DFT results

DFT-r2SCAN gives a neutral Cu-on-Au antisite defect (next to 8 Au and 2 Cu) in SrAu11Cu in P-1, #2 (26-atom host supercell) a mean outward shift of the defect site's first shell of neighbours of -0.095 Å and a largest shift of a host atom of 0.157 Å. DFT-PBEsol gives a thin (10-10)-oriented layer of Mn2AlO6 (slab thickness of about 8 Å, surface indexed in the ordered cell) a lattice constant a of 4.180 Å, a lattice constant b of 4.695 Å, a mean distance to the nearest neighbour of 1.780 Å and a height between the outermost atoms of 7.047 Å. MACE-MPA-0 (machine-learned potential) predicts that Ti4MoC4 in I4/m has a lowest optical phonon at the zone centre (negative if imaginary) of 155.9 cm⁻¹. TM gives Sn-site Pb (site 4 of 4) in Sn4PtS9Se in Cm, #8 (12.5% Pb doping) a calculated widest gap near the Fermi level of 0.857 eV and a calculated gap between filled and empty levels of 0.857 eV. SOGGA predicts that a neutral Ge vacancy (site 2 of 5) in Ge5Si5C2 in P1 (48-atom cell) has a density of states within about 0.4 eV of the Fermi level of 0.180 states/eV per atom. DFT (LDA) predicts that a neutral vacant Sn site in ordered Sn0.2Ge0.2Si0.6 in C2/m, #12 (30-atom host supercell) has a density of states within about 0.4 eV of the Fermi level of 0.173 states/eV per atom. MACE-MPA-0 (machine-learned potential) gives LaSb2 in P21/c, #14 an energy of formation of -0.9 eV per atom. As measured, LaSb2 (Cmce) has a formation enthalpy of -276 kJ/mol (300 K, direct-reaction isoperibol calorimetry). HSEsol gives a (101) film of Hf2Ni2Ga (about 12 Å thick (on the ordered crystal's own axes), with Co for the outermost Ni) a work function of 3.6 eV. DFT-HSE06 predicts that Ni-site Au (site 2 of 2) in CoNi3Al4 in Pmmm, #47 (1 in every 12 substituted) has a spin polarisation near the Fermi level of -14.22 % and a largest spin moment on one atom of 1.518 μB. DFT-r2SCAN predicts that TlHgInBr3Cl3 in P1, #1 has an energy of formation of -1.0 eV per atom. DFT-PBEsol gives rhombohedral HoOF (0001) (18.8 Å thick) a net moment of 1.3 μB per atom. PBEsol+D3(BJ) predicts that a neutral vacant Sn site (6-fold site) in a sheet of Sn2S3 (30-atom host supercell) (remark: doubtful) has an electron affinity of 4.4 eV. MS-B86bl predicts that a neutral Ti-on-Mo antisite in Ti4Mo in P-1 (30-atom cell) has a density of states within about 0.4 eV of the Fermi level of 1.373 states/eV per atom. MS-PBEl gives KAg3ZrSe3S in R3m, #160 a calculated band gap of 1.4 eV. DFT-r2SCAN gives the (010) surface of BaBi2O6 in Fddd (8.1 Å film) a calculated band gap of 1.7 eV. In the lab, bulk BaBi2O6 (P-31m) shows an optical gap of 2.6 eV (diffuse reflectance). WC gives FeNi5 (110) in P4/mmm, #123 (6.9 Å thick) a net moment of 1.0 μB per atom. DFT-r2SCAN predicts that Cl-site Br in VH4O2Cl2 in C2/m, #12 (1 in every 10 substituted) (remark: not the ground state) has a substitution energy of 0.5 eV. DFT-r2SCAN predicts that Ti2MoAu (110) in Fm-3m, #225 (6.7 Å thick) has a density of states within about 0.2 eV of the Fermi level of 0.937 states/eV per atom. DFT-r2SCAN gives ordered CdS0.5Te0.5 (100) in Pmn21, #31 (8.7 Å thick) an ionization potential of 5.9 eV. PET-OMat-S (machine-learned potential) gives a neutral Mn-on-B antisite defect in MnB2 in P6/mmm, #191 (Mn-rich limit, 24-atom supercell) a defect formation energy of 2.4 eV. SevenNet-l3i5 (machine-learned potential) gives YPt2Al in R-3m, #166 a volume of 19 Å³ per atom. PBEsol+D3(BJ) gives a neutral Cd-on-Ag antisite defect in RbAg3CdC6N6 in P312, #149 (34-atom cell, chemical potentials of the pure elements) (remark: doubtful: it includes the strain energy of another functional's geometry) a defect formation energy of 0.7 eV. r2SCAN+SOC gives Se-site Cl (next to 1 Hg and 3 Mg) in ordered Mg0.5Hg0.5Se in Pmn21, #31 (1 in every 16 substituted) (remark: doubtful: it includes the strain energy of another functional's geometry) a substitution energy of 0.0 eV. DFT-r2SCAN predicts that EuCd2Sb2 in P-3m1, #164 has a density of states within about 0.2 eV of the Fermi level of 0.205 states/eV per atom, a spin polarisation near the Fermi level of 90.60 % and a largest spin moment on one atom of 6.958 μB. DFT-r2SCAN gives an atomically thin sheet of ZnBi2F12 an ionization potential of 10.9 eV. DFT-HSE06 gives P-site Ni (site 3 of 4) in black ZnP2 (1 in every 16 substituted) a calculated widest gap near the Fermi level of 0.562 eV and a calculated gap between filled and empty levels of 0.000 eV. In the lab, undoped ZnP2 (beta, monoclinic, P21/c) shows a band gap of 1.6 eV (exciton optical spectroscopy). DFT-HSE06 gives the (101) surface of rutile SnO2 in P42/mnm (10.7 Å film) a calculated band gap of 2.3 eV. Experimentally, SnO2 (P42/mnm) has a band gap of 3.5 eV (n-type electrode). r2SCAN+rVV10 predicts that Zr-site Cr in cubic BaZrO3 (25% Cr doping) has a calculated widest gap near the Fermi level of 2.285 eV. Experimentally, undoped BaZrO3 (perovskite, Pm-3m) has a band gap of 5.0 eV (powder, optical spectroscopy). r2SCAN+SOC gives Nb4Ir5Zn (110) in P4/mmm, #123 (8.1 Å thick) a density of states within about 0.2 eV of the Fermi level of 0.841 states/eV per atom. DFT-r2SCAN gives ZrTiTaGe2 in Cmmm an energy of formation of -0.7 eV per atom. DFT-HSE06 predicts that Mg3ZrPt2 (110) in Pmc21, #26 (3.7 Å thick) (remark: doubtful: it includes the strain energy of another functional's geometry) has a surface energy of 1.4 J/m². SCAN+rVV10 predicts that HfZrSn2S8 in I-4m2, #119 has a calculated smallest direct gap of 1.427 eV.